Simulation summary

Formula & Symmetry & System & Theory & Remark & Result & expt. \\
\hline
RbZn2Al2 & I4/mmm & - & PBEsol & - & density of states within about 0.2 eV of the Fermi level 0.528 states/eV per atom & - \\
Cr2NbMoN4 & P3m1 & (0001) biaxial strain, ε = +0.5% & PBEsol & - & density of states within about 0.2 eV of the Fermi level 0.499 states/eV per atom; energy relative to the unstrained cell 0.964 meV/atom; mean in-plane stress, positive in tension 3.545 GPa & - \\
MnFeSe2 & P-4m2 & -1.2% biaxial strain in the (001) plane & PBE & - & density of states within about 0.2 eV of the Fermi level 0.680 states/eV per atom; mean Fermi velocity 2.883 10⁵ m/s; spin polarisation near the Fermi level 14.27 %; largest spin moment on one atom 1.867 μB & - \\
Ag2Cu3AuSn2 & Pm & - & LDA & - & density of states within about 0.2 eV of the Fermi level 0.268 states/eV per atom & - \\
BaCaNb2O6 & P4/mmm & - & revTPSS & doubtful & density of states within about 0.2 eV of the Fermi level 0.245 states/eV per atom & - \\
Ta & Im-3m & - & PBE & - & density of states within about 0.2 eV of the Fermi level 1.347 states/eV per atom; mean Fermi velocity 5.900 10⁵ m/s; shear modulus (Hill average) 66.14 GPa; Young's modulus (Hill average) 178.4 GPa; elastic constant C11 266.5 GPa; elastic constant C12 162.0 GPa & shear modulus = 68.9 GPa (293 K, isotropic aggregate), Young's modulus = 189 GPa (bcc), C11 = 260.23 GPa (cubic, single crystal, 298 K), C12 = 161 GPa (bcc) \\
MoFe2B4 & Immm & - & LDA & - & density of states within about 0.2 eV of the Fermi level 0.571 states/eV per atom; spin polarisation near the Fermi level -62.83 %; largest spin moment on one atom 0.710 μB & - \\
ZrFePd & Imma & - & SCAN & - & density of states within about 0.2 eV of the Fermi level 0.854 states/eV per atom; spin polarisation near the Fermi level -34.17 %; largest spin moment on one atom 2.816 μB & - \\
Ba3Al2Si2 & Immm & - & PBE & - & density of states within about 0.2 eV of the Fermi level 0.509 states/eV per atom & - \\
Ta6Mo & C2/m & - & optB88-vdW & - & density of states within about 0.2 eV of the Fermi level 1.096 states/eV per atom & - \\
RhCu & Cmmm & at 3 GPa & r²SCAN & - & density of states within about 0.2 eV of the Fermi level 1.181 states/eV per atom; mean Fermi velocity 3.693 10⁵ m/s & - \\
AlNbP2I2 & P2/m & - & LDA & - & density of states within about 0.2 eV of the Fermi level 0.485 states/eV per atom & - \\
B2NAs & P3m1 & - & LDA & - & density of states within about 0.2 eV of the Fermi level 0.169 states/eV per atom & - \\
Ni3Cd3AlAs & Pmm2 & at a pressure of 2.5 GPa & PBE & - & density of states within about 0.2 eV of the Fermi level 0.394 states/eV per atom & - \\
WMoO5 & I4mm & - & LAK & - & density of states within about 0.2 eV of the Fermi level 0.414 states/eV per atom & - \\
YFeCu & Imma & -2% biaxial strain in the (001) plane & PBE & - & density of states within about 0.2 eV of the Fermi level 1.025 states/eV per atom; spin polarisation near the Fermi level -51.06 %; largest spin moment on one atom 1.667 μB; energy relative to the unstrained cell 4.849 meV/atom; mean in-plane stress, positive in tension -2.658 GPa & - \\
V3Mn3Sn2 & P-6m2 & (0001) biaxial strain, ε = +0.8% & PBEsol & - & density of states within about 0.2 eV of the Fermi level 0.886 states/eV per atom; spin polarisation near the Fermi level 19.40 %; largest spin moment on one atom 1.381 μB; energy relative to the unstrained cell 0.984 meV/atom; mean in-plane stress, positive in tension 1.280 GPa & - \\
Pb2HfNbO6 & P4/mmm & (001) biaxial strain, ε = -0.75% & optB88-vdW & - & density of states within about 0.2 eV of the Fermi level 0.381 states/eV per atom; mean in-plane stress, positive in tension -2.714 GPa & - \\
CaCu2Si2 & I4/mmm & at 6 GPa & rSCAN & - & density of states within about 0.2 eV of the Fermi level 0.276 states/eV per atom & - \\
bcc Co & - & - & PBEsol & - & density of states within about 0.2 eV of the Fermi level 1.562 states/eV per atom; mean Fermi velocity 3.125 10⁵ m/s; spin polarisation near the Fermi level -82.81 %; largest spin moment on one atom 1.755 μB & Co (Im-3m): ordered moment = 1.7 μB (film, for Co) \\
WSnHfSe6 & P3m1 & using the VSnHfSe6 cell parameters & rev-vdW-DF2 & - & density of states within about 0.2 eV of the Fermi level 0.229 states/eV per atom & - \\
WF3 & R-3c & - & PBE & - & density of states within about 0.2 eV of the Fermi level 1.008 states/eV per atom & - \\
NbAg & Cmmm & using the MoAg cell parameters & PBEsol & - & density of states within about 0.2 eV of the Fermi level 0.691 states/eV per atom; shear modulus (Hill average) 53.87 GPa; Young's modulus (Hill average) 149.2 GPa & - \\
AgCuIn & Imma & using the AgCuHg cell parameters & PBEsol & - & density of states within about 0.2 eV of the Fermi level 0.306 states/eV per atom & - \\
Pd3AlPb2Br2 & Imm2 & - & WC & - & density of states within about 0.2 eV of the Fermi level 0.352 states/eV per atom & - \\
Th3B2C3 & P2/m & - & r²SCAN & - & density of states within about 0.2 eV of the Fermi level 0.312 states/eV per atom & - \\
bcc Au & - & - & revPBE & - & density of states within about 0.2 eV of the Fermi level 0.298 states/eV per atom; mean Fermi velocity 13.58 10⁵ m/s; elastic constant C11 115.3 GPa; elastic constant C12 124.4 GPa; elastic constant C44 48.91 GPa & - \\
TiNbRuAl & F-43m & at 5 GPa & revTPSS & - & density of states within about 0.2 eV of the Fermi level 1.226 states/eV per atom; mean Fermi velocity 2.582 10⁵ m/s & - \\
YbSiCO & P3m1 & using the EuSiCO cell parameters & PBEsol & - & density of states within about 0.2 eV of the Fermi level 0.737 states/eV per atom & - \\
SnGe3 & P-4m2 & +1% uniaxial strain along [110] & r²SCAN & - & density of states within about 0.2 eV of the Fermi level 0.027 states/eV per atom & - \\
CoAg3 & P-6m2 & - & RPBE & - & density of states within about 0.2 eV of the Fermi level 0.706 states/eV per atom; mean Fermi velocity 4.563 10⁵ m/s; spin polarisation near the Fermi level -59.08 %; largest spin moment on one atom 1.871 μB & - \\
Nb2Se3 & P2_1/m & +1.2% strain applied along the [100] axis & GFN1-xTB (tight binding) & - & density of states within about 0.2 eV of the Fermi level 0.943 states/eV per atom; energy relative to the unstrained cell 0.822 meV/atom; uniaxial stress, positive in tension 1.126 GPa & - \\